Simulation summary

Within GGA-PBEsol, rhombohedral ordered In$_{0.2}$Al$_{0.8}$Sb (R3m) (at 1 GPa) is found to have a theoretical minimum direct band gap of 0.857 eV.
Within HSE06@PBE, Tl2As2SnS6 (P-3) (+1.2% biaxial strain in the (0001) plane) is found to have a theoretical minimum direct band gap of 1.596 eV. When unstrained Tl2As2SnS6 (P-3) is measured, the optical gap is 1.68 eV (at an unstated temperature, by diffuse reflectance).
Within PBEsol0, monoclinic La$_{5}$LuO$_{9}$ (Cm) is found to have a theoretical minimum direct band gap of 6.113 eV.
fluorite thorium dioxide (+1% biaxial strain in the (001) plane) was studied in GGA-PBEsol, where its theoretical minimum direct band gap equals 4.455 eV. Experimentally, unstrained ThO2 (Fm-3m) has a band gap of 5.75 eV.
A 2D form of ordered AlTe$_{0.25}$Se$_{0.5}$S$_{0.25}$ was studied in PBE+D4, where its theoretical minimum direct band gap equals 1.547 eV.
LaScO3 (C2/m) (at 6 GPa) was studied in DFT-LDA, where its theoretical minimum direct band gap equals 3.767 eV. Experiment gives LaScO3 (Pnma) at ambient pressure a band gap of 6.0 eV (onset of optical conductivity).
Within GGA-PBE, rhombohedral ordered Sn$_{0.5}$Ge$_{2.5}$N$_{4}$ (R$\bar{3}$m) is found to have a theoretical minimum direct band gap of 1.579 eV.
Within GW (G0W0 from PBE), tetragonal LiCaSb (P4/nmm) (+2% biaxial strain in the (001) plane) is found to have a theoretical minimum direct band gap of 1.784 eV.